Computed values

Measurements on unstrained TiFe2Sn (Fm-3m) find a volume of 14.01 Å³/atom (diffraction). At the CHGNet 0.3.0 (machine-learned potential) level, Heusler TiFe2Sn (-0.5% (001) biaxial strain) shows an average volume per atom of 13.8 Å3/atom. At the PET-OMat-S (machine-learned potential) level, HfPtSn (F-43m, #216) shows a minimum optical phonon frequency ω_min at the Γ point (imaginary modes negative) of 143.6 cm-1. At the DFT-LDA level, Ta2WMoSi8 (Cmm2, #35) shows an average volume per atom of 13.6 Å3/atom. According to PBEsol+D3(BJ), cubic CsO4Cl (remark: without LO-TO splitting) has an ω_max(Γ) of 1037 cm-1.